ordered Zn0.5Cd0.5Cu2O3 [Pmm2, no. 25] by DFT (PBEsol) → volume 10.9 Å³/atom
AuBr6Cu [R-3, no. 148] by DFT-LDA → volume 24.5 Å³/atom
ordered Cs0.5Rb0.5Br [P-6m2, no. 187] by PET-MAD-S 1.6 (machine-learned potential) → volume 44.9 Å³/atom
AgAl3As2Te2 [P-4m2], -1.6% biaxial strain in the (100) plane by r2SCAN meta-GGA → volume 26.1 Å³/atom
SrZrO3 [Imma] by PET-MAD-S 1.6+D3(BJ) (machine-learned potential) → volume 13.8 Å³/atom; vs measured: SrZrO3 (Pnma): volume = 13.79 Å³/atom (diffraction)
MgPtSn [F-43m, no. 216] by r2SCAN+SOC → volume 20.7 Å³/atom
KNbO3 [Amm2, no. 38], biaxially strained by +1.2% in the (001) plane by DFT (PBEsol) → volume 13.1 Å³/atom; vs measured: unstrained KNbO3 (Amm2): volume = 12.94 Å³/atom (diffraction)
BSiPN4 [R3], +1.5% biaxial strain in the (10-10) plane by PBEsol+D3 → volume 12.2 Å³/atom
AgHfInPd [F-43m, no. 216] by rMS-RPBEl → volume 18.1 Å³/atom
LaRh2TiZn [I-4m2, no. 119] by DFT (PBEsol) → volume 18.4 Å³/atom
MgS3Zn2 [P3m1, no. 156], biaxially strained by +1% in the (0001) plane by DFT-LDA → volume 19.9 Å³/atom
ordered GaP0.2As0.6Sb0.2 [R3m, no. 160] by DFT (PBEsol) → volume 23.3 Å³/atom
NbVW [P3m1] by r2SCAN meta-GGA → volume 15.7 Å³/atom
Ni2In3 [P-3m1], +1.6% uniaxial strain along [11-20] by HSE06 hybrid DFT → volume 17.7 Å³/atom; vs measured: unstrained Ni2In3 (P-3m1): volume = 17.65 Å³/atom (diffraction)
GaAlAs2 [Pmc21] by PET-MAD-S 1.6+D3(BJ) (machine-learned potential) → volume 22.6 Å³/atom
LaZrCu2Ga2 [P-6m2] by PET-MAD-S 1.6 (machine-learned potential) → volume 19.4 Å³/atom
C2MoN2Ti3 [Cmmm, no. 65] by r2SCAN-L → volume 9.9 Å³/atom
ordered CdS0.25Se0.25Te0.5 [I-42m, no. 121] by Stillinger-Weber (force field) → volume 29.9 Å³/atom
A15 SnTa3 by r2SCAN meta-GGA → volume 18.6 Å³/atom; vs measured: volume = 18.36 Å³/atom (diffraction)
Li2Pt3 [P-3m1, no. 164] by PET-MAD-S 1.6 (machine-learned potential) → volume 14.2 Å³/atom
InZn3Zr4 [P4/mmm, no. 123] by HSE06 hybrid DFT → volume 19.4 Å³/atom
BaCa3Sn2Bi2 [Fmmm] by r2SCAN meta-GGA → volume 31.8 Å³/atom
Mg2KGaS4 [I-42m] by r2SCAN+rVV10+SOC → volume 22.7 Å³/atom
PbMgSnHgTe4 [P2/m] by r2SCAN meta-GGA → volume 30.6 Å³/atom
Ir2NbPt [P4/mmm, no. 123] by r2SCAN meta-GGA → volume 15.1 Å³/atom
orthorhombic B19 NiTi by optB88-vdW → volume 13.5 Å³/atom; vs measured: NiTi (P21/m): volume = 13.64 Å³/atom (diffraction)
KNO3-III by DFT (PBEsol) → volume 15.3 Å³/atom; vs measured: volume = 15.53 Å³/atom (298 K, diffraction)
chalcopyrite AgAlS2 by HSE06 hybrid DFT → volume 21.4 Å³/atom; vs measured: volume = 20.80 Å³/atom (diffraction)
ordered CSi0.25Ge0.75 [R3m, no. 160] by HSE06 hybrid DFT → volume 12.5 Å³/atom
Au4Si [I-42m, no. 121] by DFT (PBEsol) → volume 17.6 Å³/atom
Ba4PtP [P2/m], -1% biaxial strain in the (010) plane by r2SCAN meta-GGA → volume 48.1 Å³/atom
HgO2 [Pa-3, no. 205], at 10 GPa by BEEF-vdW → volume 13.5 Å³/atom; vs measured: HgO2 (Pbca) at ambient pressure: volume = 14.62 Å³/atom (diffraction)